First-principles data

At the LDA (VWN) level, FeBiO3 in R3c (remark: not the ground state) shows a computed E_gap of 0.00 eV. At the GGA-PBEsol level, TaAlO4 in C2/c (+2.25% biaxial strain in the (001) plane, other dimensions held) (remark: doubtful) shows a direction-averaged hole mass mh (harmonic mean) of 0.954 m_e. At the GGA-PBE level, CrNb3CN2 in I4mm (at 6 GPa) shows a V/N of 11.5 Å³ per atom. At the GGA-PBEsol level, InGaN2 in P3m1 (-0.5% uniaxial strain along [11-20]) shows a computed lowest direct band-gap energy E_dir of 0.286 eV. Measurements on In0.5Ga0.5N (alloy, wurtzite, P63mc) find a band gap of 1.75 eV (film, 295 K, optical absorption). At the PET-MAD-S 1.6+D3(BJ) (machine-learned potential) level, wurtzite AlSb in P6_3mc (-2.25% biaxial strain in the (10-10) plane, other dimensions held) (remark: without LO-TO splitting) shows a maximum zone-center phonon frequency (no LO-TO splitting) of 347 cm^-1. When unstrained AlSb (F-43m) is measured, the highest zone-centre phonon is 319 cm⁻¹ (infrared reststrahlen reflectivity). At the PET-OMat-S (machine-learned potential) level, PdZrTe2S2 in P2/m shows a min. optical phonon freq. at Γ (imag. as negative) of -69.25 cm^-1. At the GW (G0W0@PBE) level, Ga4NP3 in P-4m2 (+6.75% shear strain between [100] and [001]) shows a computed E_gap of 0.85 eV. At the PBE+D3(BJ) level, CsI in Fm-3m (+3% biaxial strain in the (001) plane) shows a direction-averaged hole mass mh (harmonic mean) of 1.328 m_e, an energy difference ΔE with respect to the unstrained lattice of 7.388 meV/atom and a half-trace of the in-plane stress tensor (compression negative) of 0.641 GPa.